Simulation summary

Crystal  Symmetry  Case  Method  Result  expt.
chalcopyrite InAgS2  I-42d, tetragonal  tantalum atom occupying an indium lattice site, 1 in 8  DFT-r2SCAN  length of lattice vector a 5.869 angstrom; cell length c 11.39 angstrom; ⟨d⟩ from the doped site to its 4 NNs 2.369 angstrom; ΔV_atom/V_atom -0.352 %  -
ScKSe2  P-3m1, trigonal  -  DFT-HSE06  length of lattice vector a 3.971 angstrom; cell length c 7.743 angstrom; density ρ 3.799 g/cm³; mean NN distance 2.879 angstrom; shortest interatomic distance d_min 2.738 angstrom  -
Ca3NTe  R-3m, rhombohedral  selenium atom occupying a tellurium lattice site, 1 in 7  DFT-r2SCAN  length of lattice vector a 6.862 angstrom; cell length c 8.398 angstrom; ⟨d⟩ from the doped site to its 12 NNs 3.412 angstrom; ΔV_atom/V_atom -0.411 %  -
TiTlCs2Cl6  Fm-3m, cubic  ruthenium atom occupying a titanium lattice site, 1 in 4  DFT-r2SCAN  length of lattice vector a 10.89 angstrom; ⟨d⟩ from the doped site to its 6 NNs 2.401 angstrom; ΔV_atom/V_atom -0.932 %  -
Mg2Au3Bi  P4/mmm  -  DFT-r2SCAN  length of lattice vector a 3.333 angstrom; cell length c 10.67 angstrom; density ρ 11.89 g/cm³; mean NN distance 2.873 angstrom; shortest interatomic distance d_min 2.783 angstrom  -
Zr3HfO  R-3m, rhombohedral  chlorine atom occupying an oxygen lattice site, 1 in 7  DFT-r2SCAN  length of lattice vector a 6.474 angstrom; cell length c 7.929 angstrom; ⟨d⟩ from the doped site to its 6 NNs 2.462 angstrom; ΔV_atom/V_atom 2.816 %  -
CuNiCo4  P-6, hexagonal  -  DFT-PBEsol  length of lattice vector a 4.258 angstrom; cell length c 4.023 angstrom  -
PbSe2  I4/mcm, tetragonal  vanadium atom occupying a lead lattice site, 6.25% V  DFT-r2SCAN  length of lattice vector a 6.452 angstrom; cell length c 7.745 angstrom; ⟨d⟩ from the doped site to its 8 NNs 2.792 angstrom; ΔV_atom/V_atom -1.508 %  -
ThCr2Si2-type Co2LaSi2  -  -  DFT-r2SCAN  length of lattice vector a 3.945 angstrom; cell length c 10.28 angstrom  a = 4.018, c = 10.08 Å (diffraction)
clinoenstatite-type MgGeO3  -  silver atom occupying a magnesium lattice site (site 1 of 2), 1 in 8  DFT-r2SCAN  length of lattice vector a 9.678 angstrom; unit cell dimension b 9.102 angstrom; cell length c 5.168 angstrom; ⟨d⟩ from the doped site to its 6 NNs 2.245 angstrom; ΔV_atom/V_atom 2.694 %  -
β-InSe  -  molybdenum atom occupying a selenium lattice site, 1 in 16  r2SCAN+rVV10  length of lattice vector a 4.014 angstrom; cell length c 16.32 angstrom; ⟨d⟩ from the doped site to its 3 NNs 2.731 angstrom; ΔV_atom/V_atom -4.162 %  -
Al2Ag2SSe3  C2, monoclinic  tellurium atom occupying a sulfur lattice site, 1 in 4  DFT-r2SCAN  length of lattice vector a 12.38 angstrom; unit cell dimension b 5.994 angstrom; cell length c 5.948 angstrom; ⟨d⟩ from the doped site to its 4 NNs 2.665 angstrom; ΔV_atom/V_atom 2.508 %  -